DFT results

Formula	Space group	Case	Functional	Calculated minimum vertical band gap [eV]	experiment
CsPbBr3	No. 38	-1.2% uniaxial strain along [010]	HSE06@PBE	2.278	-
NaMgAs	No. 129	at 2 GPa	HSE06@PBE	1.978	-
KO3Cl phase II	-	-	DFT-HSE06	6.868	KO3Cl (P21/m): band gap = 8.0 eV (reflection and photoemission yield spectra)
BiSbSe2Te	R3m	-	DFT-r2SCAN	0.560	BiSbSe2Te (alloy, R-3m): band gap = 0.26 eV (5 K, onset of infrared transmittance)